SevenNet-0 (machine-learned potential) predicts that substitutional Na on the Ca site in infinite-layer CaCuO2 (1 in 8) has a substitution energy of 3.46 eV.
rSCAN gives a neutral Ca-on-Y antisite in cubic Na3CaYSe4 (space group P-43m) (36-atom cell, from the pure elements) (remark: doubtful: it includes the strain energy of another functional's geometry) a defect formation energy of 1.87 eV.
DFT (PBEsol) gives a neutral Ag-on-Zn antisite in tetragonal Ag2ZnO4 (space group I41/amd) (28-atom cell) an avg. 1NN radial relaxation around the defect (+ outward, − inward) of 0.155 Å and a maximum change in position of a host atom of 0.158 Å.
HSE06 hybrid DFT predicts that cubic HgTe(110) surface (space group F-43m) (9.4 Å film) has a computed band gap Eg of 1.24 eV. In the lab, bulk HgTe (F-43m) shows a band gap of 0 eV (a semimetal, at an unstated temperature).
vdW-DF predicts that substitutional F on the O site (next to 1 Ir and 2 Ti) in orthorhombic TiIrO4 (space group Cmmm) (1 in 16) has an average DOS within approximately ±0.4 eV of the Fermi level of 0.337 states/eV per atom.
DFT (PBEsol) gives Ni3Sn-type Mg0.75Cd0.25(0001) surface (10.1 Å film) a computed band gap Eg of 0.00 eV.
DFT (PBE) gives trigonal B6AsP2Sb3 (space group P31m) a B0 of 118 GPa.
PET-OMat-S (machine-learned potential) gives orthorhombic Fe2CoNi (space group Cmcm) a formation energy from the elements of 0.00 eV atom⁻¹.
DFT (PBEsol) gives a neutral Fe-on-Mg antisite in tetragonal MgFe2O4 (space group I41/amd) (28-atom cell) an avg. 1NN radial relaxation around the defect (+ outward, − inward) of -0.082 Å and a maximum change in position of a host atom of 0.114 Å.
DFT (PBE) gives hexagonal Ta6In5 (space group P63/mmc) a unit-cell edge length a of 9.464 Å, a length of lattice vector c of 5.702 Å, a D_calc of 12.46 g/cm³, an average nearest-neighbour interatomic distance of 2.855 Å and a mean Ta–neighbor distance (11 nearest neighbors) of 3.001 Å.
DFT (PBEsol) gives orthorhombic ordered Sn0.125Si0.875(010) surface (space group Cmm2) (14.3 Å film, hydrogen-capped) a surface energy referenced to the bulk and molecular H2 of 0.382 J m⁻².
LAK gives an isolated sheet of monoclinic W3S4Se2 (space group Cm) (2 layers) (remark: doubtful) an electron effective mass of 0.35 mₑ.